Simulation summary

Within DFT (LDA), Ta3W3N4 (P4mm, no. 99) (remark: doubtful: it includes the strain energy of another functional's geometry) is found to have a formation energy of -0.97 eV per atom.
β-cristobalite-type germanium dioxide (I-42d, no. 122) was studied in DD-RSH-CAM, where its calculated smallest direct gap equals 8.651 eV. Experimentally, GeO2 (rutile, P42/mnm) has a band gap of 4.68 eV (10 K, optical absorption).
Within DFT-r2SCAN, Ga4PAs2Sb (R3m) (remark: without LO-TO splitting) is found to have a highest zone-center phonon of 360 cm⁻¹.
BaHfSiO5 (C2/c, no. 15) was studied in HSE06+BSE, where its binding energy of the lowest direct exciton equals 0.977 eV and its refractive index at 589 nm with excitons equals 1.955.
Within mBJ, CdHg2ZnS3Se (Pm, no. 6) is found to have a hole mass (harmonic mean over directions) of 0.452 m_e.
LaAuGa6 (P4/mmm, no. 123) (+1% (100) biaxial strain) was studied in DFT-PBEsol, where its volume equals 19.4 Å³ per atom.
Within DFT-PBEsol, wurtzite mercury sulfide is found to have a volume of 25.4 Å³ per atom. Experimentally, HgS (F-43m) has a volume of 25.05 Å³/atom (diffraction).
Ba3GaO4F (I4/mcm) was studied in DFT-HSE06, where its volume equals 17.0 Å³ per atom.
Within GFN1-xTB (tight binding), TiSi3C4 (P-4m2) is found to have a volume of 11.3 Å³ per atom.
Within DFT-HSE06, SrTiPd2Al (I-4m2, no. 119) is found to have a calculated band gap of 0.00 eV.
Within DFT-HSE06, In3BN2P2 (P-4m2) is found to have a lowest optical phonon at the zone centre (negative if imaginary) of 76.62 cm⁻¹.
Within DFT-r2SCAN, lead dioxide (I4_1/amd, no. 141) is found to have a lattice constant a of 4.228 Å, a lattice constant c of 10.75 Å, a density of 8.271 g/cm³, a mean distance to the nearest neighbour of 2.171 Å, a shortest distance from Pb to its first shell of neighbours of 2.171 Å and a longest distance from Pb to its first shell of neighbours of 2.176 Å. In the lab, PbO2 (tetragonal, P42/mnm) shows a density of 9.37 g/cm³.